Cu2ScGaO4 (P-3m1) / AM05 / calculated E_g^dir 1.560 eV
Ga3AlP4 (P3m1), -1% uniaxial strain along [0001] / HSE06@PBE / calculated E_g^dir 2.237 eV
InN / PBE0 / calculated E_g^dir 1.057 eV [expt.: band gap = 0.7 eV (photoluminescence)]
MoWS4 (P-6m2, no. 187), 4.5 GPa / B3LYP / calculated E_g^dir 2.647 eV [expt.: Mo0.5W0.5S2 (alloy, P63/mmc) at ambient pressure: smallest direct gap = 1.86 eV (300 K, A exciton transition energy, exciton binding not added)]
HfSiO4 (I-4m2), -0.75% biaxial strain in the (001) plane / GW (G₀W₀@PBE) / calculated E_g^dir 6.198 eV
BCT-ZnO, [001] axis strained uniaxially by -1% / HSE06@PBE / calculated E_g^dir 2.466 eV [expt.: unstrained ZnO (adamantine, P63mc): band gap = 3.3 eV (300 K)]
MoSTe (R3m), +2.4% biaxial strain in the (0001) plane, other dimensions held / PBE+D3(BJ) / calculated E_g^dir 1.233 eV
Mg2GeSiO6 (R3, no. 146) / PBEsol0 / calculated E_g^dir 7.044 eV